Computed values

Compound  Space group  Case  measured  Theory  Remark  Result
Sc2RhZn  P4/mmm  -  -  PBEsol  -  Poisson's ratio (Hill average) 0.317; longitudinal speed of sound in a polycrystal 5.216 km/s; transverse speed of sound in a polycrystal 2.700 km/s; elastic Debye temperature 349.6 K
AgIr3Ru2  P4/mmm, tetragonal  -  -  MACE-MPA-0 (machine-learned potential)  -  volume 14.8 Å³ per atom
WNb3  Pm-3n, cubic  strained +1.12% in shear between [001] and [110]  -  vdW-DF3-opt2  -  density of states within about 0.2 eV of the Fermi level 1.221 states/eV per atom; energy relative to the unstrained cell -0.015 meV/atom; shear stress 0.029 GPa
Y2AlInI8  P-1  -  -  LDA  -  shear modulus (Hill average) 8.43 GPa; Young's modulus (Hill average) 21.23 GPa; highest zone-centre vibration of the computed cell 191.3 cm⁻¹; Poisson's ratio (Hill average) 0.258
Ge4C  R3m, rhombohedral  +2% (0001) biaxial strain  -  r2SCAN  -  lattice constant a 3.795 Å; lattice constant c 45.77 Å; density 5.279 g/cm³; mean distance to the nearest neighbour 2.201 Å; shortest distance from Ge to its first shell of neighbours 1.986 Å; longest distance from Ge to its first shell of neighbours 2.453 Å
A15 SnNb3  -  -2% strain applied along the [111] axis  unstrained SnNb3 (Pm-3n): volume 18.33 Å³/atom (diffraction)  PBEsol  -  volume 18.1 Å³ per atom
H4CrO2Br2  C2/m  -  -  HSE06  doubtful: it relaxed to a cell whose proportions differ from the given one's by over 8%  hole mass (harmonic mean over directions) 1.778 m_e; largest spin moment on one atom 3.719 μB
In5P3S3  Pmm2, orthorhombic  -  -  rSCAN  doubtful: it includes the strain energy of another functional's geometry  formation energy -0.52 eV per atom
Ca3PN3  P4/mmm, tetragonal  -  -  rSCAN  -  calculated band gap 0.00 eV
Al3NPAs  Imm2  -  -  LAK  -  mean electron effective mass 0.25 electron masses
Ni2PtGe3  P4/mmm, tetragonal  -  -  BEEF-vdW  -  formation energy -0.05 eV per atom
InGaAl2Sb4  P-4m2  -  -  SCAN  -  hole mass (harmonic mean over directions) 0.100 m_e